Calculated properties

diamond (carbon), under an applied pressure of 4 GPa
functional: HSE06@PBE
computed band-gap energy: 5.31 eV
measured: C (diamond, Fd-3m) at ambient pressure: band gap = 5.4 eV (298 K)

rhombohedral diyttrium carbide (Y$_2$C) in R$\bar{3}$m, rhombohedral, under an applied pressure of 6 GPa
functional: DFT (PBE)
computed band-gap energy: 0.00 eV
measured: Y2C (R-3m) at ambient pressure: band gap = 0 eV (metallic, no gap)

trigonal ordered Ga$_{0.5}$Al$_{0.5}$As in P3m1, trigonal
functional: PBE0
computed band-gap energy: 2.20 eV

ZrPtGe in F-43m, at 6 GPa
functional: HSE06@PBE
computed band-gap energy: 1.52 eV

ScTiN2 in P4/mmm
functional: SCAN
computed band-gap energy: 0.00 eV

tetragonal ordered CdS$_{0.5}$Se$_{0.5}$ in P$\bar{4}$m2, tetragonal, under biaxial strain of -2.4% in the (001) plane, other dimensions fixed
functional: revTPSS
computed band-gap energy: 0.97 eV

cubic LiTlGe (lithium thallium germanide) in F$\bar{4}$3m, cubic
functional: vdW-DF-cx
computed band-gap energy: 0.00 eV

Sc2AlN3 in I4/mmm, +4.5% uniaxial strain along [001]
functional: PBE0
computed band-gap energy: 2.15 eV

trigonal SrAl$_2$Ga$_2$ intermetallic in P$\bar{3}$m1, trigonal
functional: WC
computed band-gap energy: 0.00 eV

half-Heusler HfNiSi
functional: PBEsol+SOC
computed band-gap energy: 0.71 eV

trigonal Al$_2$BAs$_3$ in P3m1, trigonal, fixed Al$_2$BP$_3$ cell
functional: HSE06 hybrid DFT
computed band-gap energy: 1.18 eV

antifluorite rubidium telluride in Fm$\bar{3}$m, cubic
functional: GW (G0W0@PBE)
computed band-gap energy: 3.40 eV
measured: Rb2Te (phase not stated): band gap = 3.3 eV

zinc-blende InSb in F-43m
functional: HSE06 hybrid DFT
computed band-gap energy: 0.20 eV
measured: band gap = 0.16 eV

trigonal ordered Mg$_{0.5}$Cd$_{0.5}$Se in P3m1, trigonal
functional: DFT (PBEsol)
computed band-gap energy: 1.27 eV

InN in Cmc21
functional: DFT (PBE)
computed band-gap energy: 0.00 eV
measured: InN (P63mc): band gap = 0.7 eV (approximate)

zinc-blende ZnSe in F-43m, +1% biaxial strain in the (111) plane
functional: DFT (PBE)
computed band-gap energy: 1.03 eV
measured: unstrained ZnSe (zincblende, F-43m): band gap = 2.7 eV (298 K)

rhombohedral ordered In$_{0.5}$Al$_{0.5}$N in R$\bar{3}$m, rhombohedral, applied [1$\bar{1}$00]–[0001] shear of +3.38%
functional: SCAN
computed band-gap energy: 2.36 eV
measured: In0.5Al0.5N (alloy, wurtzite, P63mc): optical gap = 2.56 eV (film, sputtered on sapphire, degenerate n-type 10^20-10^21 cm-3, Burstein-Moss shifted)

tetragonal tin antimonide (SnSb) in I4mm, tetragonal
functional: r2SCAN meta-GGA
computed band-gap energy: 0.00 eV
measured: SnSb (phase not stated): band gap = 0 eV (a metal, no gap)

rock-salt CaO in Fm-3m, +3.6% biaxial strain in the (001) plane, other dimensions held
functional: GW (G0W0@LDA)
computed band-gap energy: 6.04 eV
measured: unstrained CaO (Fm-3m): band gap = 6.9 eV (direct, from optical data)

T2-MgAl$_2$C$_2$
functional: DFT (PBEsol)
computed band-gap energy: 1.66 eV

3R-calcium digermanide
functional: DFT-LDA
computed band-gap energy: 0.00 eV

rhombohedral GaBAs$_2$ in R3m, rhombohedral, under biaxial strain of +2.4% in the (0001) plane, other dimensions fixed
functional: DFT (PBEsol)
computed band-gap energy: 0.17 eV

SiC in Cmmm, +4.5% shear strain between [010] and [100]
functional: PBE+D3
computed band-gap energy: 0.00 eV
measured: unstrained SiC (phase not stated): band gap = 3.25 eV

AgZn in Fd-3m
functional: DFT-LDA
computed band-gap energy: 0.00 eV
measured: AgZn (phase not stated): band gap = 0 eV (metallic, no gap)